Computed values

When Ir2Y (Fd-3m) is measured, a = 7.5 Å (diffraction).
Task: estimate the PBEsol result for C15 Ir2Y [Fd-3m].
Answer: lattice constant a 7.493 Å, density 14.95 g/cm³, mean distance to the nearest neighbour 2.802 Å, shortest distance from Ir to its first shell of neighbours 2.649 Å and longest distance from Ir to its first shell of neighbours 2.649 Å

Q: What does RPBE give for LuGaO3 [Imm2] (remark: doubtful)?
A: The hole mass (harmonic mean over directions) is 1.408 m_e.

Q: What does PET-MAD-S 1.6+D3(BJ) (machine-learned potential) give for BiSbSe3 [R3m]?
A: The elastic constant C44 is 21.97 GPa.

Task: estimate the HSE06@PBE result for a sheet of MoCl3 (+3.6% biaxial strain in its plane).
Answer: calculated band gap 0.6 eV

Q: What does PET-OMat-S (machine-learned potential) give for Al2Sn2AgNi [P-6m2]?
A: The shear modulus (Hill average) is 9.43 GPa, the Young's modulus (Hill average) is 26.99 GPa, the elastic constant C11 is 98.97 GPa, the elastic constant C12 is 86.45 GPa, the elastic constant C13 is 41.32 GPa and the elastic constant C33 is 74.61 GPa.

Q: What does PBEsol give for AlGaIn2N4 [Pc] ((001) plane strained biaxially by +1.6%)?
A: The volume is 13 Å³/atom.

Task: estimate the PBE+D3 result for SnGeN2 [Ima2] ((001) plane strained biaxially by -0.5%).
Answer: hole mass (harmonic mean over directions) 0.618 m_e

Task: estimate the PBEsol result for MoW2O9 [Cmmm] ((001) plane strained biaxially by +4.5%).
Answer: energy relative to the unstrained cell 78.00 meV/atom and mean in-plane stress, positive in tension 17.23 GPa

In the lab, unstrained TiO2 (anatase, I41/amd) shows a hole mass of 0.8 m_e.
Task: estimate the r2SCAN result for TiO2 [P3221] (-0.8% uniaxial strain along [1-100]) (remark: doubtful).
Answer: hole mass (harmonic mean over directions) 1.732 m_e

Task: estimate the PW91 result for YTe [P6_3/mmc].
Answer: density of states within about 0.2 eV of the Fermi level 0.748 states/eV per atom and mean Fermi velocity 3.614 10⁵ m/s

When unstrained CrLaGe3 (hexagonal, P63/mmc) is measured, the saturation moment per atom is 0.25 μB.
Task: estimate the PBE result for CrLaGe3 [P6_3/mmc] (uniaxial strain ε = +1.5% along [11-20]).
Answer: net moment 0.3 μB/atom

Q: What does r²SCAN+rVV10 give for Co2AlSb [Pmn21] (remark: doubtful: it includes the strain energy of another functional's geometry)?
A: The energy of formation is 0.0 eV/atom.

In experiments on unstrained CdS (P63mc), the band gap is 2.58 eV (at 1.3 K).
Task: estimate the HSE06 result for wurtzite CdS [P63mc] (+1.6% biaxial strain in the (0001) plane).
Answer: calculated band gap 1.9 eV

Task: estimate the LDA result for Si5GeN8 [Pm] ((001) plane strained biaxially by +1.5%).
Answer: mean electron mass 0.51 m_e

Q: What does r²SCAN+rVV10 give for SnSiTe [P4/nmm]?
A: The lattice constant a is 3.733 Å, the lattice constant c is 10.77 Å, the density is 6.072 g/cm³, the mean distance to the nearest neighbour is 2.891 Å, the shortest distance from Te to its first shell of neighbours is 3.016 Å and the longest distance from Te to its first shell of neighbours is 3.016 Å.

Measurements on NbC (Fm-3m) find a Debye temperature of 790 K (calorimetric, T³ term of the low-temperature heat capacity).
Task: estimate the PET-OMAD-S (machine-learned potential) result for rock-salt NbC [Fm-3m].
Answer: longitudinal speed of sound in a polycrystal 7.491 km/s, transverse speed of sound in a polycrystal 4.117 km/s and elastic Debye temperature 613.9 K

Task: estimate the PBEsol result for Sn3Sb2 [Pn-3m] (lattice fixed to that of Sn3As2).
Answer: mean distance to the nearest neighbour 2.901 Å and mean distance from the Sb site to its 6 nearest neighbours 2.901 Å

Task: estimate the AM05 result for LiPdGa2 [Fm-3m] (+0.8% biaxial strain in the (001) plane) (remark: without LO-TO splitting).
Answer: top optical phonon 382 cm-1

Q: What does PET-OMat-S (machine-learned potential) give for MoNbN2Br2 [P-6m2]?
A: The volume is 16 Å³/atom.

Task: estimate the LDA result for BiTiO3 [Pm-3m] (remark: without LO-TO splitting).
Answer: top optical phonon 564 cm-1

Task: estimate the PBEsol result for MoWN2 [Pmm2].
Answer: lattice constant a 2.843 Å, lattice constant b 2.852 Å, lattice constant c 4.935 Å, density 12.78 g/cm³ and mean distance to the nearest neighbour 2.159 Å

Task: estimate the rVV10 result for MoWTe4 [P2_1/m] ((001) plane strained biaxially by -1.2%) (remark: doubtful).
Answer: energy relative to the unstrained cell 2.909 meV/atom

Q: What does PBE+U give for Pb16Al12Gd [I-43m]?
A: The largest spin moment on one atom is 6.980 μB.

Q: What does LDA give for VCrAs2Cl2 [P-6m2] (remark: doubtful)?
A: The density of states within about 0.4 eV of the Fermi level is 0.586 states/eV per atom and the largest spin moment on one atom is 0.745 μB.

Q: What does rev-vdW-DF2 give for Mo3WTe8 [Imm2] (uniaxial strain ε = -0.75% along [100])?
A: The lattice constant a is 3.509 Å, the lattice constant b is 28.17 Å, the lattice constant c is 6.132 Å, the density is 8.177 g/cm³, the mean distance to the nearest neighbour is 2.729 Å and the shortest distance from Mo to its first shell of neighbours is 2.728 Å.

Q: What does PBEsol give for In2GaAlSb4 [P3m1]?
A: The volume is 33 Å³/atom.

Task: estimate the PBEsol result for a two-dimensional crystal of GeSe (uniaxial strain ε_yy = -0.8%, y in-plane and ⊥ shortest lattice vector).
Answer: mean electron mass 0.31 m_e

Q: What does MACE-MPA-0 (machine-learned potential) give for Hf4ZrC2N3 [Imm2] (+0.5% biaxial strain in the (001) plane)?
A: The energy relative to the unstrained cell is 1.086 meV/atom and the mean in-plane stress, positive in tension is 2.860 GPa.

Q: What does PBEsol give for Sn3Ge3Si6N16 [P1] ((010) plane strained biaxially by -0.75%)?
A: The energy relative to the unstrained cell is 1.745 meV/atom and the mean in-plane stress, positive in tension is -2.652 GPa.

Q: What does r2SCAN give for PdCo2Ge [Fm-3m] (remark: doubtful)?
A: The energy of formation is 0.0 eV/atom.

Task: estimate the non-SCC DFTB+LJ (tight binding) result for a two-dimensional crystal of BN (uniaxial strain of -2.4% parallel to the shortest primitive vector).
Answer: energy relative to the unstrained cell 14.76 meV/atom

Task: estimate the PET-OMat-S (machine-learned potential) result for cubic PbCsBr3.
Answer: energy of formation -1.4 eV/atom